Simulation summary

Task: estimate the vdW-DF2 result for C54 TiSi2 [Fddd].
Answer: elastic stiffness c33 322 GPa, elastic stiffness c44 65.7 GPa and elastic stiffness c66 90.8 GPa

Measurements on DyVO4 (I41/amd) find a C66 of 15 GPa.
Task: estimate the optB88-vdW result for zircon DyVO4.
Answer: elastic stiffness c33 310 GPa, elastic stiffness c44 46.5 GPa and elastic stiffness c66 17.2 GPa

When AgGaS2 (I-42d) is measured, the C33 is 75.8 GPa (chalcopyrite, Brillouin scattering), the C44 is 24.1 GPa (tetragonal, single crystal, 298 K) and the C66 is 30.8 GPa (chalcopyrite, Brillouin scattering).
Q: What does optB88-vdW give for chalcopyrite AgGaS2?
A: The elastic stiffness c33 is 72.6 GPa, the elastic stiffness c44 is 20.6 GPa and the elastic stiffness c66 is 30.5 GPa.

In experiments on HfC (Fm-3m), the C44 is 180 GPa.
Task: estimate the RPBE result for rock-salt HfC [Fm-3m].
Answer: elastic stiffness c33 474 GPa, elastic stiffness c44 169 GPa and elastic stiffness c66 169 GPa

Task: estimate the revTPSS result for alpha-Sr3(PO4)2 [R-3m].
Answer: elastic stiffness c33 192 GPa, elastic stiffness c44 46.2 GPa and elastic stiffness c66 45.8 GPa

In experiments on Li2O (Fm-3m), the C44 is 67 GPa.
Task: estimate the HSEsol result for antifluorite Li2O.
Answer: elastic stiffness c33 226 GPa, elastic stiffness c44 65.5 GPa and elastic stiffness c66 65.5 GPa

Measurements on CsPbCl3 (Pm-3m) find a C44 of 5.04 GPa (by ultrasound).
Task: estimate the HSE06 hybrid DFT result for cubic CsPbCl3.
Answer: elastic stiffness c33 51.8 GPa, elastic stiffness c44 5.4 GPa and elastic stiffness c66 5.4 GPa

Q: What does revPBE+D3 give for LiGdF4 [I41/a]?
A: The elastic stiffness c33 is 142 GPa, the elastic stiffness c44 is 34.4 GPa and the elastic stiffness c66 is 23.8 GPa.

Q: What does DFT (PBEsol) give for calcite-type CoCO3?
A: The elastic stiffness c33 is 156 GPa, the elastic stiffness c44 is 53.2 GPa and the elastic stiffness c66 is 65.6 GPa.

As measured, TlCl (Pm-3m) has a C44 of 7.6 GPa (single crystal).
Q: What does r2SCANh give for TlCl [Pm-3m]?
A: The elastic stiffness c33 is 47.5 GPa, the elastic stiffness c44 is 9.5 GPa and the elastic stiffness c66 is 9.5 GPa.

Task: estimate the vdW-DF3-opt2 result for dhcp La [P63/mmc].
Answer: elastic stiffness c33 59.1 GPa, elastic stiffness c44 15.7 GPa and elastic stiffness c66 17.1 GPa

Experiment gives KTaO3 (Pm-3m) a C44 of 107.1 GPa.
Task: estimate the DFT (PBE) result for KTaO3 [Pm-3m].
Answer: elastic stiffness c33 415 GPa, elastic stiffness c44 98.4 GPa and elastic stiffness c66 98.4 GPa